DFT results

Crystal	Space group	Case	measured	Functional	Remark	Result
Ti3PtSi4	Pm, no. 6	-	-	PBE	-	density of states within about 0.2 eV of the Fermi energy 0.648 states/eV per atom
TiMoVN3	Imm2, no. 44	6 GPa	-	r2SCAN	-	density of states within about 0.2 eV of the Fermi energy 0.599 states/eV per atom
yttrium monochloride (YCl)	Pm-3m, no. 221	-	-	r2SCAN+D3(BJ)	-	density of states within about 0.2 eV of the Fermi energy 0.324 states/eV per atom; ⟨vF⟩ 8.975 10⁵ m/s; relative energy vs. the R-3m polymorph 511.1 meV per atom
Lu2Pd2Si	P4/mbm, no. 127	-	-	PBEsol	-	density of states within about 0.2 eV of the Fermi energy 0.490 states/eV per atom
MoIrSi	F-43m, no. 216	-	-	r2SCAN	-	density of states within about 0.2 eV of the Fermi energy 0.718 states/eV per atom; ⟨vF⟩ 3.925 10⁵ m/s
fluorite-type PtSn2	Fm-3m, no. 225	-	-	PBE	-	density of states within about 0.2 eV of the Fermi energy 0.373 states/eV per atom; ⟨vF⟩ 8.687 10⁵ m/s
HgSiAsBi	R3m	-	-	PBE	-	density of states within about 0.2 eV of the Fermi energy 0.583 states/eV per atom; ⟨vF⟩ 3.328 10⁵ m/s
ZnGePAs	P3m1, no. 156	-	-	PBE+D3	-	density of states within about 0.2 eV of the Fermi energy 0.099 states/eV per atom
Al2InBi3	P6/mmm, no. 191	-	-	r2SCAN	-	density of states within about 0.2 eV of the Fermi energy 0.458 states/eV per atom
InBP2	P-6m2, no. 187	-	-	r2SCAN	doubtful	density of states within about 0.2 eV of the Fermi energy 0.171 states/eV per atom
MnFe3Ni4	P2/m, no. 10	-	-	PBEsol	-	density of states within about 0.2 eV of the Fermi energy 0.942 states/eV per atom; spin polarization near EF 10.82 %; maximum site-projected spin moment 2.508 Bohr magnetons
half-Heusler MnPtSn	F-43m	at 12 GPa	MnPtSn (cubic half-Heusler, F-43m) at ambient pressure: ordered moment = 3.52 μB (for Mn, 2 K, powder neutron diffraction)	r2SCAN	-	density of states within about 0.2 eV of the Fermi energy 0.505 states/eV per atom; ⟨vF⟩ 6.696 10⁵ m/s; spin polarization near EF -21.25 %; maximum site-projected spin moment 3.888 Bohr magnetons
SnSi4C3Ge2	R3m	at 4 GPa	-	LDA	-	density of states within about 0.2 eV of the Fermi energy 0.133 states/eV per atom
Ti2S3Se	Cm	-	-	optB86b-vdW	doubtful	density of states within about 0.2 eV of the Fermi energy 0.312 states/eV per atom
Fe6PtNi	P4/mmm, no. 123	-2.25% biaxial strain parallel to (110), zero out-of-plane strain	-	PBEsol	-	density of states within about 0.2 eV of the Fermi energy 1.100 states/eV per atom; spin polarization near EF -46.09 %; maximum site-projected spin moment 2.602 Bohr magnetons; strain energy per atom 18.44 meV per atom; mean in-plane stress σ∥ (positive = tensile) -11.17 GPa
LiRuIn2	Fm-3m, no. 225	-	-	PBE	-	density of states within about 0.2 eV of the Fermi energy 0.508 states/eV per atom; ⟨vF⟩ 6.328 10⁵ m/s; G_VRH 41.41 GPa; Hill Young's modulus EH 108.6 GPa; elastic tensor component C11 121.5 GPa; elastic tensor component C12 83.25 GPa
ScAuGa	P6_3mc, no. 186	-	-	PBE	-	density of states within about 0.2 eV of the Fermi energy 0.597 states/eV per atom
trizinc diantimonide (Zn3Sb2)	Pn-3m, no. 224	1.5 GPa	-	PBEsol	doubtful	density of states within about 0.2 eV of the Fermi energy 0.241 states/eV per atom
Cr3AuZn2	P-3m1, no. 164	-	-	PBEsol	-	density of states within about 0.2 eV of the Fermi energy 0.872 states/eV per atom; spin polarization near EF 28.57 %; maximum site-projected spin moment 3.010 Bohr magnetons
simple cubic germanium	-	-	-	MS2	-	density of states within about 0.2 eV of the Fermi energy 0.450 states/eV per atom
copper antimony diselenide (CuSbSe2)	P3m1, no. 156	-	-	PBEsol	-	density of states within about 0.2 eV of the Fermi energy 0.500 states/eV per atom; ⟨vF⟩ 3.990 10⁵ m/s
V3Mn3Sn2	Amm2, no. 38	under biaxial strain of +0.8% in the (001) plane	-	PBEsol	-	density of states within about 0.2 eV of the Fermi energy 0.871 states/eV per atom; spin polarization near EF 21.91 %; maximum site-projected spin moment 1.481 Bohr magnetons; strain energy per atom 1.040 meV per atom; mean in-plane stress σ∥ (positive = tensile) 1.732 GPa
NbW	Cmmm, no. 65	12 GPa	-	revPBE	-	density of states within about 0.2 eV of the Fermi energy 0.603 states/eV per atom
B3 hafnium nitride	-	-	-	PW91	-	density of states within about 0.2 eV of the Fermi energy 0.319 states/eV per atom; ⟨vF⟩ 7.426 10⁵ m/s